{"formula": "BeZnSn2Sb4", "sg": "I-4, tetragonal", "xc": "HSE06", "theoretical direct band gap [eV]": 0.86}
{"formula": "La13Sc11O36", "sg": "P-1", "xc": "r2SCAN", "enthalpy of formation [eV/atom]": -3.8}
{"formula": "NaNO3 (sodium nitrate)", "sg": "Cc, monoclinic", "xc": "PBEsol, for one domain at 0 K", "abs(d33) [pC/N]": 9.3}
{"formula": "AgGeI3", "sg": "P6322", "xc": "HSE06", "theoretical direct band gap [eV]": 2.18}
{"formula": "LiLaAl2", "sg": "Fm-3m, cubic", "xc": "r2SCAN", "D_calc [g/cm³]": 3.65, "energy relative to competing phases [meV atom⁻¹]": 206, "cohesive energy (E_coh) [eV/atom]": 3.37, "DOS(EF) [per eV per atom]": 0.27}
{"formula": "trigonal hafnium molybdate", "sg": "P-3m1, trigonal", "xc": "PBE0", "average volume per atom [Å³/atom]": 18}
{"formula": "Zr5NiPb3", "sg": "P63/mcm", "xc": "a learned potential, quasi-harmonic to first order, on a structure that the potential relaxed and DFT didn't", "axial thermal expansivity (1/c)(dc/dT) at room temperature from an ML potential [×10⁻⁶ K⁻¹]": 17.8}
{"formula": "Ca2La3Ge3", "sg": "P63/mcm, hexagonal", "xc": "r2SCAN", "D_calc [g/cm³]": 5.05, "DOS(EF) [per eV per atom]": 0.16}
{"formula": "Li7Cu2Au2Si4", "sg": "P-42m, tetragonal", "xc": "r2SCAN", "total magnetic moment per atom [μ_B/atom]": 0.0}
{"formula": "BaCaCu2Si2", "sg": "P-3m1, trigonal", "xc": "r2SCAN", "minimum principal-axis plasma energy ħω_p,min [eV]": 2.32, "solar absorptance of a flat surface [%]": 42, "−ε1/ε2 at 555 nm": 0.49, "spectral reflectance at 555 nm [%]": 55, "daylight transmittance at a film thickness of 10 nm [%]": 45, "555 nm reflectivity contrast between light polarizations [points]": 26}
{"formula": "Ba2ThPoO6", "sg": "P21/c, monoclinic", "xc": "r2SCAN, averaged at 300 K", "average hole effective mass [m0]": 0.69}
{"formula": "ZnAlSbSe", "sg": "Pmm2, orthorhombic", "xc": "r2SCAN", "average electron effective mass [m0]": 0.14}
{"formula": "CaSnO3", "sg": "R3c", "xc": "DD-r2SCANH with spin-orbit coupling", "theoretical energy band gap [eV]": 5.2, "experiment": "CaSnO3 (Pnma): band gap = 4.4 eV (powder, diffuse reflectance)"}
{"formula": "Ac2Hg2InGa5", "sg": "P-4m2", "xc": "PBEsol with the coupling to phonons", "Sommerfeld constant γ [mJ/(mol K²)]": 4.63}
{"formula": "BaSi2 (barium disilicide)", "sg": "P6/mmm, hexagonal", "xc": "r2SCAN", "minimum principal-axis plasma energy ħω_p,min [eV]": 2.93, "solar absorptance of a flat surface [%]": 43, "−ε1/ε2 at 555 nm": 0.00, "spectral reflectance at 555 nm [%]": 37, "daylight transmittance at a film thickness of 10 nm [%]": 63, "555 nm reflectivity contrast between light polarizations [points]": 16}
{"formula": "TiO(OH)2 (metatitanic acid)", "sg": "Ima2, orthorhombic", "xc": "a switching path (energies and Berry phases in r2SCAN+D4)", "intrinsic coercive field [MV/cm]": 5.8}
{"formula": "BiO(IO3) (bismuth oxyiodate)", "sg": "Pca21, orthorhombic", "xc": "r2SCAN+rVV10", "theoretical energy band gap [eV]": 2.8, "experiment": "band gap = 3.0 eV (powder, UV-vis diffuse reflectance)"}
{"formula": "LiIrS2", "sg": "R-3m, rhombohedral", "xc": "HSE06", "theoretical direct band gap [eV]": 2.27}
{"formula": "Zr4FeP", "sg": "P4/mcc, tetragonal", "case": "spin polarization neglected", "xc": "r2SCAN", "average volume per atom [Å³/atom]": 19}
{"formula": "Sr2SnGeO6", "sg": "I4/m, tetragonal", "xc": "HSE06", "average volume per atom [Å³/atom]": 12}
{"formula": "Ba2MgH6", "sg": "P-3m1", "xc": "r2SCAN, averaged at 300 K", "average hole effective mass [m0]": 1.05}
{"formula": "TlCa2BiTe4", "sg": "Pmmm, orthorhombic", "xc": "r2SCAN+rVV10", "total magnetic moment per atom [μ_B/atom]": 0.0}
{"formula": "CoBeSi", "sg": "P4/nmm", "xc": "r2SCAN", "D_calc [g/cm³]": 4.85, "cohesive energy (E_coh) [eV/atom]": 4.60, "DOS(EF) [per eV per atom]": 0.309}
{"formula": "Sc2RhH2", "sg": "I4/mmm, tetragonal", "xc": "r2SCAN+rVV10, for the best-conducting or the mean polarisation", "first plasmon energy Ep (best-conducting or mean polarisation) [eV]": 11.71}
{"formula": "Ir2Pt3Al2P", "sg": "P-42m", "xc": "r2SCAN", "average volume per atom [Å³/atom]": 15}
{"formula": "TlZrN2", "sg": "P63/mmc, hexagonal", "xc": "r2SCAN", "total magnetic moment per atom [μ_B/atom]": 0.0}
{"formula": "PbCl2-type ThS2", "sg": "Pnma", "xc": "LDA", "attenuation length at a wavelength of 30.4 nm from time-dependent DFT [nm]": 37.8, "attenuation length at a wavelength of 58.4 nm from time-dependent DFT [nm]": 10.6, "TDDFT reflectance at 30.4 nm [%]": 1.06, "TDDFT reflectance at 58.4 nm [%]": 9.1, "optical penetration depth at 30.4 nm divided by that at 58.4 nm": 3.5}
{"formula": "TlTaF6", "sg": "R-3, rhombohedral", "xc": "DD-r2SCANH with spin-orbit coupling", "theoretical energy band gap [eV]": 8.2}
{"formula": "rock salt barium selenide", "sg": "Fm-3m, cubic", "xc": "r2SCAN+rVV10", "effective hole mass mh* along the direction of largest mass [m0]": 0.78, "splitting between the top two valence bands at the VBM [eV]": 0.00, "minimum energy separation to the next conduction band for states near the CBM [eV]": 3.38, "minimum VB1–VB2 splitting over states near the VBM [eV]": 0.00, "magnitude of the exchange splitting of the conduction band edge [eV]": 0.00, "abs(Ev↑ − Ev↓) [eV]": 0.00}
{"formula": "Li2ZrTeO6", "sg": "R3, rhombohedral", "xc": "G0W0 from r2SCAN", "theoretical difference between the direct and fundamental G0W0 band gaps without excitonic effects [eV]": 0.36}
{"formula": "Ba2CdAs2", "sg": "Ibam, orthorhombic", "xc": "r2SCAN+rVV10", "D_calc [g/cm³]": 5.52, "energy relative to competing phases [meV atom⁻¹]": 36, "cohesive energy (E_coh) [eV/atom]": 3.51}
{"formula": "CaMgZnN2", "sg": "P-3m1, trigonal", "xc": "r2SCAN", "remark": "without LO-TO splitting", "highest phonon wavenumber at q = 0 (without LO–TO splitting) [1/cm]": 530}